Computed values

quartz (SiO2) (P3221) by hybrid DFT (HSE06) → computed minimum direct energy gap 8.082 eV; vs observed: SiO2 (P42/mnm): optical gap = 8.75 eV (single crystal, 290 K, optical absorption threshold)
monoclinic cesium rubidium sulfide Cs3Rb5S4 (Pm) by r²SCAN+D3(BJ) → computed minimum direct energy gap 2.493 eV
trigonal calcium nitride Ca3N2 (P-3m1), -1.2% biaxial strain in the (10-10) plane by GW (G0W0@r²SCAN) → computed minimum direct energy gap 2.993 eV; vs observed: unstrained Ca3N2 (α, anti-bixbyite, Ia-3): band gap = 1.55 eV
trigonal RbBaSbCl6 (P312) by hybrid DFT (HSE06) → computed minimum direct energy gap 4.500 eV
rhombohedral Bi4SeTe5 (R-3m) by hybrid DFT (HSE06) → computed minimum direct energy gap 0.696 eV
trigonal GaBP2 (P3m1) by HSEsol → computed minimum direct energy gap 1.214 eV
KTlSn2Br6 (R3) by DD-r²SCANH → computed minimum direct energy gap 4.067 eV
rhombohedral tin sulfide SnS2 (R-3m), +1.6% biaxial strain in the (0001) plane by HSE06+D3(BJ) → computed minimum direct energy gap 2.492 eV, E_strain 5.779 meV per atom, mean in-plane stress σ∥ (positive = tensile) 2.590 GPa; vs observed: unstrained SnS2 (P-3m1): smallest direct gap = 2.88 eV (optical measurement)
AlBN2 (R3m), +1% biaxial strain in the (0001) plane by DFT (LDA) → computed minimum direct energy gap 3.904 eV
monoclinic Be2Si2PAs3 (C2) by hybrid DFT (HSE06) → computed minimum direct energy gap 1.657 eV, hole eff. mass (directional harmonic avg.) 0.249 m_e
monoclinic Ga3AlPSb3 (Cm) by sX-LDA → computed minimum direct energy gap 0.547 eV
tetragonal La2NbAsO8 (I-4m2) by revM11 → computed minimum direct energy gap 11.75 eV
Mg2NbN3 (C2/c) by mTASK → computed minimum direct energy gap 2.775 eV
tetragonal silver zinc iodide Ag2ZnI4 (P-42m) by DD-PBE0 → computed minimum direct energy gap 3.558 eV
monoclinic NaTaOCl4 (C2), -2.4% biaxial strain in the (100) plane by HSE06+D3(BJ) → computed minimum direct energy gap 4.055 eV, E_strain 10.46 meV per atom, mean in-plane stress σ∥ (positive = tensile) -3.835 GPa
trigonal rubidium cadmium indium chloride RbCdInCl6 (P312) by hybrid DFT (HSE06) → computed minimum direct energy gap 5.054 eV